DFT results

compound, space group, functional, result, experiment
AgNiS2, No. 166, r²SCAN, mean atomic spin moment of nickel including its induced spin density 0.93 μ_B, -
Sr2NiSb2, No. 12, r2SCAN+rVV10, absorptive part ε2 of the interband dielectric function averaged from 800 to 2500 nm 9.3, -
ZrCo6Ga6, No. 71, r²SCAN, C11 262 GPa; C12 70.4 GPa; C13 114 GPa; C22 326 GPa; C23 66.5 GPa; C33 281 GPa, -
BaPd(SeO3)2, No. 15, r²SCAN, occupation n_5p per Ba atom 5.9; occupied Ba 5p band center relative to the valence band maximum -11.32 eV; occupation n_4d per Pd atom 8.5; occupied Pd 4d band center relative to the valence band maximum -1.78 eV; occupation n_4p per Se atom 2.1; occupied Se 4p band center relative to the valence band maximum -5.66 eV, -
V6Mo5Sb, No. 71, r²SCAN, volume 14.7 Å3/atom, -
BaNiPdGa, R3m, r²SCAN, EFG Vzz (Ga) 11.1 ×10²¹ V/m²; (Vxx − Vyy)/Vzz at the Ga site 0.00; size of the Ga NMR quadrupolar coupling CQ 45.8 MHz; highest-frequency Ga NQR line 22.9 MHz, -
Tl2MoO4, No. 5, r²SCAN, electron effective mass m* 2.70 m_0, -
Rb2Mn2C12O12·2H2O, No. 14, r2SCAN+rVV10, calculated smallest direct gap 1.84 eV, -
Ta2NiIr, No. 139, r²SCAN, N_5d(EF) of Ta in states/(eV·Ta atom) 0.78; N_3d(EF) of Ni in states/(eV·Ni atom) 0.32; N_5d(EF) of Ir in states/(eV·Ir atom) 0.36, -
CdIn4P4S, No. 160, r2SCAN+rVV10, shear modulus of elasticity 29.9 GPa; Young's modulus E 78.4 GPa; Poisson ratio (ν) 0.31; ρ 4.75 g/cm³; K 68.8 GPa; universal anisotropy index A^U 0.81, -
Ti3Nb2Mo3, Immm, r²SCAN, CIELAB lightness L* 82; CIE 1976 a* coordinate 0.00; b* 4; C*ab 4, -
Ba3Zn2Ga, No. 15, r²SCAN, average QTAIM atomic volume of Ba 34.9 Å3; average QTAIM atomic volume of Zn 32.7 Å3; average QTAIM atomic volume of Ga 36.7 Å3, -
LiMnPO4, No. 63, r2SCAN+U, "B/G 2.13; longitudinal sound velocity vL 7.20 km s⁻¹; transverse sound velocity 3.87 km s⁻¹; mean sound speed 4.32 km s⁻¹; TD 589 K; κph,min 1.7 W/(m K)", -
WRh2Cu, Pmmn, r²SCAN, R(450 nm) 60 %; R(550 nm) 58 %; R(633 nm) 60 %; R(650 nm) 59 %, -
C6H8ClN3O2, No. 14, r2SCAN+rVV10, electron effective mass along [001] 20 m_0; effective mass of electrons normal to the (100) plane 23 m_0; me* along b 26 m_0, -
ordered Hf0.25Zr0.75Al2, No. 160, r²SCAN, volume 17.5 Å3/atom, -
YVW2O8, No. 13, r2SCAN+U, ΔHf -2.60 eV/atom, -
Rb2TiI2Cl4, I4/mmm, r2SCAN+rVV10, ΔHf -1.86 eV/atom, -
NbCrNi6, No. 25, r²SCAN, ΔHf -0.12 eV/atom, -
InGaAlSb3, No. 44, r2SCAN+rVV10, electron m* (∥ a) 0.061 m_0; me* along b 0.062 m_0; electron effective mass along [001] 0.082 m_0, -
ScCu9Sn2, No. 166, r²SCAN, R(450 nm) 63 %; R(550 nm) 64 %; R(633 nm) 67 %; R(650 nm) 68 %, -
Tl3Zn2Cl2F5, No. 139, r2SCAN+rVV10, electron DOS effective mass 0.72 m_0; effective density of states in the conduction band at 300 K 1.5e+19 cm^-3; energy separation between the two lowest conduction bands 0.78 eV; mh* 0.63 m_0; hole DOS mass mdh 3.0 m_0; Nv at 300 K 1.3e+20 cm^-3, -
BaCu2GeSe4, P3121, HSE06, calculated E_gap 1.67 eV, band gap = 1.88 eV (powder)
CsTaOCl4, No. 5, r2SCAN+rVV10 shifted to the HSE06 gap, static refractive index n(0) 1.91; high-frequency dielectric constant ε∞ 3.64; refractive index at a wavelength of 589 nm 1.96; long-wavelength refractive-index anisotropy 0.061; birefringence Δn at 589 nm 0.073; νd 22, -